Simulation summary

Crystal  Symmetry  Case  experiment  Theory  Remark  Result
tetragonal AlIrO4  I4_1md, #109  -  -  SevenNet-l3i5 (machine-learned potential)  -  elastic constant C44 119.0 GPa; polycrystalline Poisson's ratio ν (Hill average) 0.310; vL (polycrystal) 7.014 km/s; vt (polycrystal) 3.681 km/s; Debye temperature ΘD from the average sound velocity 566.8 K
CuBiW2O8  P1  -0.5% biaxial strain in the (001) plane  -  GGA-PBEsol  -  ΔE vs. the undeformed cell 0.384 meV atom⁻¹; mean in-plane normal stress in the tension-positive convention -0.928 GPa
tetragonal LuMg2Sr  P4/mmm, #123  -  -  GGA-PBEsol  -  elastic constant C33 40.56 GPa; elastic constant C44 27.05 GPa; isotropically averaged Drude plasma energy 3.770 eV; ωp (basal plane) 4.093 eV; c-axis unscreened plasma energy 3.022 eV; orientationally averaged ρλ figure of merit 12.77 10⁻¹⁶ Ω m²
tetragonal CdAs2  I4_122, #98  -  -  r²SCAN  without LO-TO splitting  ω_max(Γ) 255 1/cm
rhombohedral CaBaPCl  R3m, #160  -  -  GGA-PBEsol  -  n_avg (long-wavelength limit, mean over directions) 2.429
tetragonal Al6Co4NbTa  I4/mmm, #139  (100)-plane biaxial strain: +1%  -  BEEF-vdW  -  density of electronic states g(E) within roughly 0.4 eV on either side of the Fermi level 0.548 states/eV per atom; ΔE vs. the undeformed cell 2.228 meV atom⁻¹; mean in-plane normal stress in the tension-positive convention 2.774 GPa
tetragonal NiRh2YB  P4/mmm, #123  +2% uniaxial deformation along [100], cell otherwise fixed  -  GGA-PBEsol  without LO-TO splitting  ω_max(Γ) 548 1/cm
hexagonal Ba3B2Sn3O12  P-62m, #189  -  -  SevenNet-0 (machine-learned potential)  -  bulk modulus 123 GPa
trigonal SnPtTe3S  P3m1, #156  uniaxial strain ε = +1% along [11-20]  -  r2SCAN+D3(BJ)  -  lattice constant a 3.997 Å; cell length c 11.29 Å; crystallographic density Dx 7.689 g/cm³; nearest-neighbor distance averaged over all atoms 2.725 Å; shortest S–X distance (X in the first shell) 2.702 Å; maximum distance from S to its first-shell neighbors 2.708 Å
tetragonal Au2Mg2Ba  I4/mmm, #139  -  -  BEEF-vdW  -  average volume per atom 27 Å³ per atom
trigonal Sb4Se4BrCl3  P3m1, #156  -  -  rVV10  without LO-TO splitting  ω_max(Γ) 207 1/cm
L12 Mn3Ge  Pm-3m  -1.2% uniaxial strain along [001]  -  r²SCAN  without LO-TO splitting  ω_max(Γ) 270 1/cm
MnZn12  Im-3  -  -  GGA-PBEsol  -  crystallographic density Dx 7.494 g/cm³; nearest-neighbor distance averaged over all atoms 2.585 Å; lattice constant a 7.192 Å; average Zn-site bond length (11 nearest neighbors) 2.686 Å
K2PtCl6-type TiRb2Cl6  -  -  -  r²SCAN  -  average high-frequency dielectric constant 3.107; n_avg (long-wavelength limit, mean over directions) 1.763; birefringence Δn (ne − no) 0.000
monoclinic Zn3PbSe2Te2  Cm, #8  -  -  HSE  -  me* 0.22 m_e
α-Ge3N4  -  +2.4% uniaxial deformation along [11-20], cell otherwise fixed  unstrained Ge3N4 (Fd-3m): highest zone-centre phonon = 856 cm⁻¹ (powder, Raman spectroscopy)  r²SCAN  without LO-TO splitting  ω_max(Γ) 879 1/cm